Computed values

Within DFT-PBEsol, tetragonal Al1 In1 Mn2 (P4/mmm, No. 123) (in the Mn2InGa lattice) is found to have a lowest optical phonon at the zone centre (negative if imaginary) of 121.7 cm⁻¹.

cubic Rh1 Ru1 (Pm-3m, No. 221) (in the RhAl lattice) was studied in DFT-PBEsol, where its density of states within about 0.2 eV of the Fermi level equals 2.055 states/eV per atom and its mean Fermi velocity equals 3.116 10⁵ m/s.

C40 chromium disilicide (P6222, No. 180) (biaxial ε∥ = -3%, (0001) plane) was studied in DFT-HSE06 (remark: without LO-TO splitting), where its top optical phonon equals 538 cm-1. Measurements on unstrained CrSi2 (P6422) find a highest zone-centre phonon of 456 cm⁻¹ (single crystal, 295 K, circularly polarised Raman).

Within HISS, orthorhombic Al1 As3 Ga1 In1 (Pmm2, No. 25) is found to have a calculated band gap of 1.68 eV.

Within DFT-r2SCAN, C40 vanadium disilicide (P6222, No. 180) (+2.4% [11-20] uniaxial strain, lateral dimensions fixed) (remark: without LO-TO splitting) is found to have a top optical phonon of 424 cm-1.

Within WC, monoclinic P4 Sc1 Y2 Zr1 (P2/m, No. 10) is found to have a density of states within about 0.2 eV of the Fermi level of 0.229 states/eV per atom.

Within DFT-HSE06, orthorhombic Au4 Mo1 Ru4 Ta3 (Imm2, No. 44) is found to have a calculated band gap of 0.00 eV.

Within DFT-PBEsol, rhombohedral O6 Pb1 Ru1 Sc2 (R3, No. 146) is found to have an elastic constant C13 of 113.5 GPa, an elastic constant C33 of 188.5 GPa, an elastic constant C44 of 52.94 GPa, a Poisson's ratio (Hill average) of 0.348, a longitudinal speed of sound in a polycrystal of 5.814 km/s and a transverse speed of sound in a polycrystal of 2.804 km/s.